At the LDA level, CrPSe₄ (C2/m) shows a largest local magnetic moment (spin contribution) of 3.170 μ_B.
At the r²SCAN level, N on the O site in cubic tungsten trioxide (doped with 4.17% nitrogen) (remark: doubtful) shows a largest local magnetic moment (spin contribution) of 0.560 μ_B.
According to r²SCAN, an isolated sheet of MnPtS₄ (P2/m) (1-layer) has a largest local magnetic moment (spin contribution) of 3.176 μ_B.
In experiments on unstrained VOCl (orthorhombic, Pmmn), the ordered moment is 1.48 μB (for V, 4 K). According to rVV10, VOCl (vanadium(III) oxychloride) (Pmmn) (with +1.5% equibiaxial strain applied parallel to (001)) has a largest local magnetic moment (spin contribution) of 1.509 μ_B.
According to PBEsol+U, AuCrO₂ (C2/m) has a largest local magnetic moment (spin contribution) of 2.951 μ_B.
At the PBEsol level, a neutral native Ta interstitial in Li₃TaO₄ (lithium orthotantalate) (Pmn2₁) (32-atom simulation cell) (remark: doubtful) shows a largest local magnetic moment (spin contribution) of 0.147 μ_B.
According to PBE, PrYH₆ (P4/mmm) has a largest local magnetic moment (spin contribution) of 1.937 μ_B.
At the r²SCAN level, N on the O site (next to 2 Ca and 2 Zn) in CaZn₃O₄ (Amm2) (doped with 6.25% nitrogen) (remark: doubtful) shows a largest local magnetic moment (spin contribution) of 0.590 μ_B.
At the PBE+U level, LiMnNbO₄ (P4₃22) shows a largest local magnetic moment (spin contribution) of 4.631 μ_B.
Experimentally, CoCl2 (R-3m) has an ordered moment of 3.1 μB (rhombohedral, for Co, neutron diffraction). According to LDA, CdCl2-type cobalt chloride has a largest local magnetic moment (spin contribution) of 2.486 μ_B.
At the PBEsol level, a neutral H interstitial in rock-salt TlBr (Fm-3m) (32-atom cell) (remark: doubtful) shows a largest local magnetic moment (spin contribution) of 0.317 μ_B.
When NiPS3 (C2/m) is measured, the ordered moment is 1.05 μB (monoclinic layered honeycomb, for Ni, quoted from earlier experiment). At the PBE+D3(BJ) level, NiPS₃ (nickel phosphorus trisulfide) (C2/m) shows a largest local magnetic moment (spin contribution) of 1.078 μ_B.
According to PBE, MnAlO₃ (P1̄) has a largest local magnetic moment (spin contribution) of 3.039 μ_B.
At the PBEsol level, C on the N site (next to 3 Si) in ordered Ge₁.₅Si₁.₅N₄ (P6̄) (sublattice concentration 1/16) shows a largest local magnetic moment (spin contribution) of 0.353 μ_B.
At the PBEsol level, Ti on the Al site (site 1 of 2) in ScInAl₂O₆ (R3) (sublattice concentration 1/8) shows a largest local magnetic moment (spin contribution) of 0.503 μ_B.
According to HSEsol, NbV3O8 (Cmmm) has a largest local magnetic moment (spin contribution) of 1.135 μ_B.